{"compound": "orthorhombic Li₂Mn₃VO₈", "space_group": "No. 36", "method": "r²SCAN", "magnetic moment [μB/atom]": 0.9}
{"compound": "ZrTi3O8", "space_group": "C222", "system": "+0.5% uniaxial strain along [010]", "method": "r2SCANh", "calculated minimum direct energy gap [eV]": 3.481}
{"compound": "rhombohedral InAlO₃", "space_group": "No. 161", "method": "WC", "remark": "doubtful", "direction-averaged hole mass mh (harmonic mean) [mₑ]": 2.597}
{"compound": "hexagonal cadmium metal", "space_group": "No. 191", "method": "r²SCAN", "average DOS within approximately ±0.2 eV of the Fermi level [states/eV per atom]": 0.371}
{"compound": "tetragonal Ba₂ZrTiO₆", "space_group": "No. 123", "system": "+1.6% [001] uniaxial strain", "method": "PBE", "avg. transverse strain εT [%]": -0.371}
{"compound": "cubic rubidium", "space_group": "No. 229", "method": "r2SCAN+D3(BJ)+SOC", "volume per atom [Å³/atom]": 92, "measured": "volume 88.37 Å³/atom (77 K, diffraction)"}
{"compound": "zincblende Si₀.₅Ge₀.₅", "method": "HSE06@PBE", "calculated band gap Eg [eV]": 1.1, "measured": "Si0.5Ge0.5 (alloy, amorphous): optical gap 1.45 eV (film, hydrogenated a-Si,Ge:H, about 50 at.% Ge, glow discharge, Tauc plot)"}
{"compound": "monoclinic HfZrTi₂Ge₂Si₆", "space_group": "No. 5", "method": "SCAN", "remark": "doubtful: it includes the strain energy of another functional's geometry", "E_form [eV/atom]": -0.5}
{"compound": "monoclinic InGaAl₂O₆", "space_group": "No. 8", "method": "PBE+D3(BJ)", "calculated band gap Eg [eV]": 2.0}
{"compound": "rhombohedral Fe₂Co₂Ni", "space_group": "No. 160", "system": "+1.5% uniaxial deformation along [112̄0], cell otherwise fixed", "method": "PBEsol", "spin polarisation near the Fermi level [%]": -46.81, "maximum local spin moment [μ_B]": 2.443, "E(ε) − E(0) [meV/atom]": 1.964, "uniaxial normal stress (compression negative) [GPa]": 4.669}
{"compound": "orthorhombic ordered Hf₀.₅Ti₀.₅N", "space_group": "No. 59", "system": "at 1.5 GPa", "method": "PET-MAD-S 1.6 (machine-learned potential)", "volume per atom [Å³/atom]": 10}
{"compound": "AuVO2", "space_group": "R-3m", "system": "spins ferromagnetic", "method": "PBE+D3(BJ)", "average DOS within approximately ±0.4 eV of the Fermi level [states/eV per atom]": 0.489, "spin polarisation near the Fermi level [%]": 61.89, "maximum local spin moment [μ_B]": 0.772}